B2 CdTm by PBE -> polycrystalline shear modulus G 28.3 GPa, Young's modulus of a randomly oriented polycrystal 73.6 GPa, isotropic Poisson's ratio 0.298, c11 79.5 GPa, c12 51.5 GPa, c13 51.5 GPa
Co2O5Sr2 in Ima2 by r2SCAN -> formation energy per atom -2.10 eV per atom
InI in Cmcm by PBE -> lattice constant a 4.871 Å, cell length b 13.051 Å, unit-cell parameter c 4.935 Å [experimental value: a = 4.763, b = 12.781, c = 4.909 Å (diffraction, on the paper's own axes)]
rhombohedral BiFeO3 in R3c by BLYP -> calculated direct band gap 1.09 eV